crystal	space group	system	functional	remark	result	experimental value
rock-salt yttrium nitride	-	-	DFT (PBE)	-	volume per atom 14.8 Å³/atom	volume 14.50 Å³/atom (diffraction)
hexagonal CsFeCrO4	P6_3, No. 173	-	r2SCAN meta-GGA	-	formation energy -1.96 eV per atom	-
cubic aluminum niobate (AlNbO4)	F-43m, No. 216	-	HSE06 hybrid DFT	-	theoretical Eg^dir 6.58 eV	-
hexagonal Ta2W3N4	P6_3/mmc, No. 194	non-spin-polarized	r2SCAN meta-GGA	-	formation energy -0.49 eV per atom	-
rhombohedral LaSc6S8	R-3, No. 148	-	DFT (PBE)	-	volume per atom 23.0 Å³/atom	-
rhombohedral silicon monotelluride (SiTe)	R3m, No. 160	-	DFT (PBE)	-	formation energy 0.20 eV per atom	-
CsMnFeF6	Imma	-	r2SCAN meta-GGA	-	formation energy -2.88 eV per atom	-
NaNbSe2	P63/mmc	-	HSE06 hybrid DFT	-	theoretical Eg^dir 1.58 eV	-
Nd2O2(O2)	C2/m	-	HSE06 hybrid DFT	4f levels left out	theoretical Eg^dir 5.56 eV	-
NiV(OH)6	P1	-	r2SCAN+U+rVV10	-	net spin moment 0.00 Bohr magnetons per atom	-
hexagonal ScAuGe	P6_3/mmc, No. 194	-	DFT (PBE)	-	D_calc 9.12 g/cm^3; formation energy ΔEcp relative to the most competing phases 97 meV atom⁻¹; cohesive energy (E_coh) 4.27 eV per atom; total DOS at the Fermi energy 0.68 per eV per atom	-
rhombohedral Cu3TiS3I	R3m, No. 160	-	DFT (PBE)	-	formation energy -0.66 eV per atom	-